DFT results

DFT (PBEsol) run on ZrWN2 (P-3m1) finished: computed energy gap = 0.00 eV
DFT-LDA run on HfSnCl8 (P2), 1 + 1 superlattice finished: computed energy gap = 2.33 eV
HSE06@PBE run on In2AlAs3 (P3m1) finished: computed energy gap = 0.92 eV
LDA+SOC run on WSSe, atomically thin sheet, parallel-stacked bilayer with Se in the hollow position finished: computed energy gap = 0.91 eV
HSE06 hybrid DFT run on Hf2Zr2NbVN6 (P3m1), 1/1 superlattice (remark: not the ground state) finished: computed energy gap = 0.00 eV
PBE0@PBE run on chlorargyrite (silver monochloride) finished: computed energy gap = 3.12 eV; vs lab value: band gap = 3.0 eV
HSEsol run on GeSiO4 (P21) finished: computed energy gap = 6.02 eV
optB86b-vdW run on Ti2NbVSi3Pd (Pmm2), 1/1 superlattice finished: computed energy gap = 0.00 eV
PW91 run on WSeTe, atomically thin sheet, parallel-stacked bilayer with Te in the hollow position finished: computed energy gap = 0.93 eV
HSE06@PBE run on SrSeS (Cmmm), 1/1 superlattice finished: computed energy gap = 1.86 eV
HSEsol run on ZrSeTe, atomically thin sheet, two monolayers in the same orientation, tellurium above selenium finished: computed energy gap = 0.54 eV
DFT (PBE) run on TaSnC2 (P63mc) finished: computed energy gap = 0.00 eV
revPBE+D3(BJ) run on Cd2ZnSe3 (P3m1) finished: computed energy gap = 0.79 eV; vs lab value: Cd2ZnSe3 (alloy, P63mc): band gap = 1.99 eV (295 K, photoluminescence)
rSCAN run on LaBiTe2F2 (P3m1), 1/1 superlattice finished: computed energy gap = 1.24 eV
HSE06@PBE run on calcite-type zinc(II) carbonate finished: computed energy gap = 5.87 eV
HSE06@PBE run on cubic caesium lead bromide (remark: doubtful: the k-mesh, or the interpolation on it, may be too coarse) finished: computed energy gap = 1.94 eV
r2SCAN+D3(BJ) run on CuI, sheet, two layers, parallel, I over Cu finished: computed energy gap = 2.33 eV
GFN1-xTB (tight binding) run on 3R-MoS2 (R3m) (remark: doubtful: it relaxed to a cell whose proportions differ from the given one's by over 8%) finished: computed energy gap = 1.05 eV
DFT (PBEsol) run on Nb6InPt (Pm-3), 1 + 1 superlattice finished: computed energy gap = 0.00 eV
HSE06@PBE run on alpha-beryllium dichloride (Ibam) finished: computed energy gap = 7.93 eV
r2SCAN+rVV10 run on TiNbCN (P3m1) finished: computed energy gap = 0.00 eV
DFT (PBEsol) run on Nb2AsP (Pmm2), 1 + 1 superlattice finished: computed energy gap = 0.00 eV
PBE+D3(BJ) run on SiSSe, atomically thin sheet, double layer, interlayer rotation 180°, Se–Se eclipsed across the interface finished: computed energy gap = 0.42 eV
HSE06@PBE run on MgCd3Se4 (P-43m) finished: computed energy gap = 1.76 eV
HSE06 hybrid DFT run on MnSTe (P2/m) finished: computed energy gap = 0.00 eV
rSCAN run on NbSSe, atomically thin sheet, two monolayers in the same orientation, selenium above niobium finished: computed energy gap = 0.00 eV
DFT (PBE) run on SiGeN2O (Cm), 1/1 superlattice finished: computed energy gap = 3.67 eV
DFT (PBEsol) run on FeCoSb2PS (Pm), 1/1 superlattice finished: computed energy gap = 0.00 eV
HSEsol run on Bi2Te3 (dibismuth tritelluride), atomically thin sheet, two stacked monolayers, same orientation, tellurium above deeper-lying tellurium finished: computed energy gap = 0.84 eV
DFT (PBE) run on CsSnClI2 (P4/mmm) finished: computed energy gap = 0.50 eV
DFT-LDA run on AuCuPd (P2/m), 1 + 1 superlattice finished: computed energy gap = 0.00 eV
HSE03 run on MnBi2Te4, sheet, two layers, turned 180°, Te over Te finished: computed energy gap = 1.15 eV